First-principles data

* ScAlN<sub>2</sub> (R-3m, #166), (0001) biaxial strain, ε = +0.8%: PET-OMAD-S+D3(BJ) (machine-learned potential) cell volume per atom 9.6 Å³ per atom
* antifluorite Li<sub>2</sub>Te: PET-OMAD-S (machine-learned potential) cell volume per atom 22.3 Å³ per atom [experimental value: volume 22.93 Å³/atom (diffraction)]
* 3C-GaP, (001) biaxial strain, ε = -0.75%: PBE0@PBE computed bandgap energy 2.82 eV [experimental value: unstrained GaP (cubic, F-43m): band gap 2.26 eV (300 K)]
* zincblende InP, (110) biaxial strain, ε = -2%: DFT (PBEsol) v<sub>L</sub> (polycrystal) 4.887 km/s, polycrystalline transverse sound velocity 2.552 km/s, elastic Debye temperature θ<sub>D</sub> 291.5 K [experimental value: unstrained InP (F-43m): longitudinal speed of sound 5.16 km/s, Debye temperature 420 K; unstrained InP (zincblende, F-43m): transverse speed of sound 3.1 km/s (300 K)]
* zincblende ZnS (F-43m, #216), (001) biaxial strain, ε = +1.5%: PET-OMat-S (machine-learned potential) E<sub>strained</sub> − E<sub>unstrained</sub> 2.468 meV/atom, average in-plane stress (σ<sub>xx</sub> + σ<sub>yy</sub>)/2 (tensile > 0) 1.323 GPa
* B2 MgLa: DFT-LDA density of states within about 0.2 eV of the Fermi energy 0.945 states/eV per atom, avg. Fermi velocity v<sub>F</sub> 3.985 10⁵ m/s
* MgGeN<sub>2</sub> (P3m1, #156), (0001) biaxial strain, ε = +0.8%: mBJ computed bandgap energy 1.17 eV [experimental value: MgGeN2 (Pna21): band gap 4.28 eV (film, optical transmittance)]
* AlB2-type MgB<sub>2</sub>, -0.5% uniaxial deformation along [11-20]: r2SCAN meta-GGA electron-phonon resistivity at 300 K 6.5 μΩ cm [experimental value: unstrained MgB2 (P6/mmm): resistivity 9.6 μΩ cm (polycrystal, 300 K)]